First-principles data

Hg2SnSiP4 (C2, #5) / CAM-B3LYP / computed band gap 3.7 eV
PdB2F8 (C2/m, #12) / HSE06 (remark: doubtful: a missing or small moment may come from starting with too little spin, or none) / computed band gap 2.5 eV
In5AlP4As2 (P3m1), +3% biaxial strain in the (11-20) plane, other dimensions held / r²SCAN+D3(BJ) / computed band gap 0.3 eV
Sr2FeTaO6 (P4/mmm, #123), +2% biaxial strain parallel to (001) / vdW-DF-cx / computed band gap 0.0 eV [lab value: Sr2FeTaO6 (alloy, Pnma): band gap = 2.08 eV (nanostructure, diffuse reflectance)]
CdI2-type SiS2 (P-3m1, #164) / HSE06+D3(BJ) / computed band gap 2.2 eV
Sr2VNbO6 (C2/m, #12), ferromagnetic (010) planes stacked antiferromagnetically / PBEsol / computed band gap 0.0 eV
HgGaCl4 (P-1, #2), -2.4% uniaxial strain parallel to [100] / DD-PBE0 / computed band gap 5.0 eV
C7H3F2N (P21/m), at 2 GPa / HSE06+D3(BJ) / computed band gap 4.2 eV